According to DFT-PBEsol, MgMnPt4Au2N2 (I4/mmm) (on the lattice of MgMnNi4Au2N2) has a net moment of 0.3 μB per atom. At the vdW-DF2 level, Co2Fe (C2/c) (-1.2% uniaxial strain along [010]) shows a net moment of 1.9 μB per atom. At the HSEsol level, AuNi4 (C2/m) shows a net moment of 0.7 μB per atom. At the BEEF-vdW level, VHfSi2O7 (C2) (P = 1.5 GPa) shows a net moment of 0.3 μB per atom. According to r2SCAN+rVV10, MnSeTe (P3m1) has a net moment of 1.0 μB per atom. At the rVV10 level, 1T-vanadium(IV) selenide shows a net moment of 0.3 μB per atom. At the DFT (LDA) level, Mn2SrAs2 (P-3m1) (at the lattice parameters of SrMn2P2) shows a net moment of 0.6 μB per atom. According to DFT-HSE06, PbMnAg2Te4 (I-42m) has a net moment of 0.6 μB per atom. At the DFT-HSE06 level, In12Mn (Im-3) shows a net moment of 0.3 μB per atom. At the SCAN+rVV10 level, CuAgF6 (P312) (shear strain of +1.2% between the [11-20] and [1-100] directions) shows a net moment of 0.0 μB per atom. At the DFT-PBEsol level, GaNi2Nb (Fm-3m) (at the lattice parameters of VNi2Ga) shows a net moment of 0.0 μB per atom. According to BEEF-vdW, SrRuTeO6 (P312) (-2.4% uniaxial strain along [0001]) has a net moment of 0.2 μB per atom. At the HISS level, Co2FeGa (P4/mmm) shows a net moment of 1.5 μB per atom. In experiments on Co2FeGa (Fm-3m), the saturation moment per atom is 1.292 μB. According to r2SCAN+rVV10, D022 VPd3 (I4/mmm) (+4.5% shear strain between [100] and [001]) has a net moment of 0.3 μB per atom. According to DFT-HSE06, NiCo3 (Pm-3m) (P = 1.5 GPa) has a net moment of 1.5 μB per atom. At the DFT (LDA) level, Pt2MnMg (Pmmm) (P = 4.5 GPa) shows a net moment of 0.0 μB per atom. According to DFT-PBEsol, NiCoIr2 (C2/m) (uniaxial [100] strain of +1.5%, laterally clamped) has a net moment of 0.6 μB per atom. At the PBEsol+SOC level, Fe2MnSi (Fm-3m) ((110)-plane biaxial strain: +1.6%) shows a net moment of 0.8 μB per atom. As measured, unstrained Fe2MnSi (L2_1, Fm-3m) has a saturation moment per atom of 0.44 μB. According to DFT-PBEsol, VCa2O3 (Immm) (uniaxial [010] strain of +1.6%, laterally clamped) has a net moment of 0.0 μB per atom. At the DFT-PBEsol level, ScSbNi2O6 (R3) ((11-20)-plane biaxial strain: -1.5%) (remark: not the ground state) shows a net moment of 0.4 μB per atom. At the AM05 level, CuCeGe (P6_3/mmc) (under biaxial strain of +1.6% in the (0001) plane, other dimensions fixed) shows a net moment of 0.3 μB per atom. When unstrained CuCeGe (P63/mmc) is measured, the saturation moment per atom is 0.4 μB (powder, 4.2 K, magnetization to 35 T extrapolated to zero field). According to DFT-HSE06, CuNi2Co (R-3m) has a net moment of 0.9 μB per atom. According to r2SCAN+rVV10, Cu3Au-type Pt3V (-3% axial strain in the [001] direction) has a net moment of 0.3 μB per atom. When unstrained Pt3V (Pm-3m) is measured, the saturation moment per atom is 0.025 μB (4.2 K, high-field magnetization to 150 kOe). At the N12-SX level, TaRuO4 (I4_1md) shows a net moment of 0.2 μB per atom.